First-principles data

formula, symmetry, system, theory, remark, result, lab value
3R-MoTe2, R3m, at 3 GPa, PBEsol on HSE06 bands + SOC, -, "orientation-averaged mobility of holes at 300 K 53.44 cm2/V·s; μ_h,ab (300 K) 69.96 cm2/V·s", -
MgSe3Te2Zn4, R3m, -2% biaxial strain in the (0001) plane, HSE, -, lowest zone-center optical phonon frequency (negative if imaginary) 27.63 cm-1, -
TaHf2AlB8, P6/mmm, on the lattice of TaNb2AlB8, HISS+SOC, -, calculated electronic band gap 0.00 eV, -
Sn3Si7, I-4m2, at 0.5 GPa, MS0, -, density of states within about 0.2 eV of the Fermi energy 0.085 states/eV per atom, -
Ni2SbSn, P-6m2, -, GGA-PBEsol, -, density of states within about 0.4 eV of the Fermi energy 0.466 states/eV per atom, -
B2 zirconium cobalt, -, -, optB86b-vdW, not the ground state; without LO-TO splitting, highest optical phonon frequency at Γ 181 cm-1, -
Hf2InV, P4/mmm, -, r²SCAN, -, "bulk resistivity × MFP, basal plane 9.898 10⁻¹⁶ Ω m²; ρ_0 × λ (∥ c) 23.73 10⁻¹⁶ Ω m²", -
AlCu2InS2Se2, P1, -, HSE, -, calculated electronic band gap 1.77 eV, -
GeIn2S2Te2, R3m, -, optB88-vdW, -, average volume per atom 27.1 Å³ per atom, -
C2FeN2S2, C2/m, -, HSE, not the ground state, calculated electronic band gap 2.57 eV, "band gap 3.2 eV (powder, diffuse reflectance)"
Ge3Se4, Pbam, -, GGA-PBEsol, -, average volume per atom 23.6 Å³ per atom, -
CaNi4SiP2, P4/mmm, -, HSE, -, heat of formation -0.69 eV atom⁻¹, -
Au2Cd2MgY, P-3m1, -, MS-PBEl, -, density of states within about 0.2 eV of the Fermi energy 0.442 states/eV per atom, -
HfAgCuIn, F-43m, -, GGA-PBEsol, -, B_0 130 GPa, -
AlIn2N4Sc, Cmmm, -, PET-OMat-S (machine-learned potential), -, average volume per atom 11.6 Å³ per atom, -
PbSc, Cmcm, -, LDA, -, density of states within about 0.2 eV of the Fermi energy 0.627 states/eV per atom; average Fermi velocity 4.126 10⁵ m/s, -
AgAlZr, I4mm, -, OFR2, -, density of states within about 0.2 eV of the Fermi energy 0.468 states/eV per atom; average Fermi velocity 4.565 10⁵ m/s, -
Cu5S2SeTe2, R3m, -, r²SCAN, -, density of states within about 0.2 eV of the Fermi energy 0.740 states/eV per atom, -
C2NRuW2, Amm2, -, PET-OMAD-S (machine-learned potential), -, heat of formation -0.03 eV atom⁻¹, -
Fr2I6MgZn, P-3m1, -, DD-r2SCANH, -, calculated electronic band gap 4.27 eV, -
InO3Sb, Pna21, -, SevenNet-l3i5 (machine-learned potential), -, average volume per atom 18.7 Å³ per atom, -
CsI2In, R-3m, -, LDA, -, average volume per atom 45.1 Å³ per atom, -
Bi2MgNa2Sr, P-4m2, -, MACE-MPA-0 (machine-learned potential), -, heat of formation -0.43 eV atom⁻¹, -
Al2As2BiGa, Cm, -, rev-vdW-DF2, -, heat of formation -0.22 eV atom⁻¹, -
IrN2, P21/c, +1.2% biaxial strain in the (010) plane, GGA-PBEsol, -, elastic strain energy 7.376 meV atom⁻¹; mean in-plane stress (negative in compression) 10.60 GPa, -
gamma''-NbNi3, I4/mmm, -, vdW-DF-cx, -, density of states within about 0.4 eV of the Fermi energy 0.532 states/eV per atom, -
AgAlSe2 (silver aluminium diselenide), R-3m, -, HSE, -, calculated electronic band gap 1.82 eV, AgAlSe2 (I-42d): band gap 2.5 eV
Ag3Ni2, R-3m, -, HSE, doubtful, average volume per atom 15.4 Å³ per atom, -
In3Mg, Pm-3m, -, SCAN, -, density of states within about 0.2 eV of the Fermi energy 0.341 states/eV per atom; average Fermi velocity 13.73 10⁵ m/s, -
Mn6InGaC2, Fm-3m, +2% uniaxial strain along [001], HSE, -, calculated electronic band gap 0.00 eV, -
S5SeZr3, R3, -, r2SCAN+rVV10, -, heat of formation -1.83 eV atom⁻¹, -
CoFe3Mn2, P4/mmm, at 10 GPa, LDA, -, density of states within about 0.2 eV of the Fermi energy 1.502 states/eV per atom; max. atomic spin moment m_s 0.000 μ_B, -